Computed values

Task: estimate the TM result for Mo₂NbSe₄Te₂ (P-6m2).
Answer: density of states N(E) averaged over approximately EF ± 0.2 eV 0.386 states/eV per atom, spin polarisation in the vicinity of the Fermi level -1.32 % and largest atomic spin magnetic moment 0.291 μB

Q: What does HISS give for Cr2Ir3Pt3 (Fmmm) (on the lattice of Cr2Co3Ir3)?
A: The theoretical energy gap is 0.00 eV.

Q: What does r²SCAN give for Mn2CoPt2Pd3 (Amm2)?
A: The crystallographic density Dx is 12.52 g/cc, the mean distance to the closest neighbouring atom is 2.670 angstrom, the a-axis lattice constant is 3.876 angstrom, the unit cell dimension b is 7.937 angstrom, the cell length c is 7.574 angstrom and the Pd-site bond length averaged over the 12 nearest neighbours is 2.743 angstrom.

Task: estimate the MACE-MPA-0 (machine-learned potential) result for rock-salt TbTe.
Answer: volume 29.5 Å^3/atom
As measured, it has a volume of 28.40 Å³/atom (diffraction).

Q: What does MACE-MPA-0 (machine-learned potential) give for Co₂Cu₂Fe₃ (C2/m)?
A: The volume is 11.7 Å^3/atom.

Q: What does rev-vdW-DF2 give for Hf2NbSe3Te3 (P3m1) (+2% biaxial strain in the (0001) plane, other dimensions held)?
A: The density of states N(E) averaged over approximately EF ± 0.2 eV is 0.464 states/eV per atom and the average in-plane normal stress (+ tensile, − compressive) is 2.304 GPa.

Task: estimate the LAK result for Ni₃PdGeSi₃ (R3).
Answer: density of states N(E) averaged over approximately EF ± 0.2 eV 0.341 states/eV per atom

Task: estimate the HISS result for SnNi₂Sr₂Si₃ (Cm) (-1.5% [100] uniaxial strain).
Answer: density of states N(E) averaged over approximately EF ± 0.4 eV 0.289 states/eV per atom, strain energy 1.647 meV per atom and longitudinal stress in uniaxial tension (+) or compression (−) -1.814 GPa

Task: estimate the PBEsol+SOC result for In₃LiCo₄ (P4/mmm).
Answer: total magnetic moment per atom 0.19 μ_B/atom

Q: What does HSE give for HgZnPb₂Te₄ (Cmmm)?
A: The theoretical Eg^dir is 0.675 eV.

Q: What does N12 give for Sn₃Pb₄S₆Se (Cm) (4 GPa)?
A: The volume is 24.0 Å^3/atom.

Task: estimate the LDA result for Ca2CuRh3 (R-3m).
Answer: theoretical energy gap 0.00 eV